First-principles data

Na10Li18Si7O28 (P1) was studied in r²SCAN, where its calculated least direct gap equals 3.89 eV.
Within HSE, BiBr3 (bismuth(III) bromide) (C2/m, monoclinic) is found to have a calculated least direct gap of 3.49 eV.
Within GGA-PBE, Y2Ru (I4/mcm, tetragonal) is found to have a density of 6.29 g/cm³, a cohesive energy of 5.35 eV/atom and a states at Fermi level of 0.72 per eV per atom.
Within r²SCAN+rVV10, NaScBr3F (Cmmm, orthorhombic) is found to have a formation energy of -2.38 eV/atom.
orthorhombic perovskite strontium hafnium oxide (Pnma, orthorhombic) was studied in G0W0@r²SCAN, where its least direct gap by G0W0 from r2SCAN equals 6.56 eV and its excess of the least direct gap over the band gap by G0W0 from r2SCAN equals 0.04 eV. As measured, SrHfO3 (Pnma) has a band gap of 6.1 eV (film, spectroscopic ellipsometry).
Cu4I3Cl (P-43m, cubic) was studied in r²SCAN+rVV10, where its calculated least direct gap equals 1.33 eV.
Cu_(1−x)Zr_x (x = 0.15%) with 200 nm crystallites and Σ5(310) grain boundaries was studied in PBE activation and segregation energies in a Korhonen-type stress, solute and void model, where its log10 of the lifetime in hours equals 6.40.
Na2PbHg3Cl12 (P2/m, monoclinic) was studied in HSE06+D3, where its magnetic moment equals 0.00 μB/atom.
Within r²SCAN, against HSE06's band edges, a C_N center in orthorhombic lithium magnesium nitride is found to have a defect's donor level, below the conduction-band bottom of 2.66 eV, a dopant's acceptor level above the valence-band top of 1.66 eV and a defect's deepest level, from the nearer band edge of 1.66 eV.
A Te_I center in PbInI3 (Cmcm, orthorhombic) was studied in r²SCAN, where its room-temperature width of the acceptor's emission band equals 0.48 eV and its defect's Huang-Rhys factor equals 74.9.
The (001) surface of Li8Pd5H6 (I4/mmm) was studied in r²SCAN, where its work function equals 2.06 eV.
Within r²SCAN, La2MgGa2O7 (P-421m) is found to have a magnetic moment of 0.00 μB/atom.
The (11-20) surface plane of Pt5Ga (P63/mcm, hexagonal) was studied in r²SCAN, where its work function equals 5.50 eV.
K3ScBr6 (R-3, rhombohedral) was studied in r²SCAN+rVV10, where its magnetic moment equals 0.00 μB/atom.
Within r²SCAN+rVV10, the (001) surface of AuThTe (P4/nmm) is found to have a work function of 4.29 eV.
LaEuN2 (R-3m, rhombohedral) was studied in r²SCAN, where its magnetic moment equals 1.50 μB/atom.